DFT results

Calculations on Ba2SrSeO6 (space group Fm-3m, #225) with r2SCAN yield a V/N of 14.7 Å3/atom. Calculations on monoclinic Ba2BiSbO6 (treated as non-magnetic) with r2SCAN+rVV10 yield a V/N of 15.6 Å3/atom. In the lab, Ba2BiSbO6 (C2/m) shows a volume of 15.54 Å³/atom (diffraction). With r2SCAN+rVV10, we obtain for Hf2OsIr (space group Fm-3m, #225) a V/N of 17.1 Å3/atom. With r2SCAN+rVV10, we obtain for C6H4B2N2SeCl6 (space group C2/c, #15) a V/N of 15.7 Å3/atom. Measurements on it find a volume of 16.10 Å³/atom (296 K, diffraction). With r2SCAN, we obtain for NpNi4As2 (space group P42/mnm, #136) a V/N of 14.2 Å3/atom. With HSEsol, we obtain for Cd8Al8Sb7AsTe8 (space group P1, #1) a V/N of 30.6 Å3/atom. Calculations on Zr4NbGa3 (space group I4/mcm, #140) with r2SCAN yield a V/N of 19.3 Å3/atom. With r2SCAN, we obtain for Hf2NbAl (space group Cmcm, #63) a V/N of 19.2 Å3/atom. With r2SCAN, we obtain for AcMg3Zn2 (space group P6/mmm, #191) a V/N of 23.7 Å3/atom. Calculations on ScCrO3 (space group Pnma) with r2SCANh yield a V/N of 9.9 Å3/atom. With r2SCAN, we obtain for Pb15Zr16VO48 (space group P1, #1) a V/N of 14.5 Å3/atom. Calculations on Tb3Ni6Al2 (space group Im-3m) with r2SCAN yield a V/N of 15.9 Å3/atom. Calculations on Ti2MoPb (space group P4/mmm, #123) with r2SCAN yield a V/N of 17.8 Å3/atom. Calculations on Ag2MgSiTe4 (space group I-42m, #121) with r2SCAN yield a V/N of 31.3 Å3/atom. With r2SCAN, we obtain for SrNiAl4 (space group Cmcm, #63) a V/N of 18.6 Å3/atom. Calculations on full-Heusler Co2MnAl with r2SCAN yield a V/N of 11.3 Å3/atom. Calculations on Al3BN4 (space group Cm, #8) with r2SCAN+rVV10 yield a V/N of 9.2 Å3/atom. Calculations on Mg17Zn9RuO27 (space group R3m, #160) with r2SCAN yield a V/N of 9.5 Å3/atom. With r2SCAN+rVV10, we obtain for Hf4SnC3 (space group P63/mmc) a V/N of 14.8 Å3/atom. With r2SCAN, we obtain for RbNi5Sb3 (space group Cmcm) a V/N of 18.2 Å3/atom. Calculations on BiSc16Ge15O56 (space group R-3m, #166) with r2SCAN yield a V/N of 10.3 Å3/atom. With r2SCAN+U, we obtain for Ca3MgFe2(CO3)6 (space group P-1, #2) a V/N of 10.9 Å3/atom. Calculations on Os2Ir (space group Cmcm, #63) with r2SCAN yield a V/N of 14.1 Å3/atom. With r2SCAN+rVV10, we obtain for NaAgTe (space group Pnma, #62) a V/N of 24.7 Å3/atom.